{"formula": "skutterudite rhodium triantimonide", "lab value": "formation enthalpy = -140 kJ/mol, or -0.35 eV per atom (give or take 0.022, by direct synthesis calorimetry)", "xc": "r²SCAN", "ΔEf [eV per atom]": -0.44}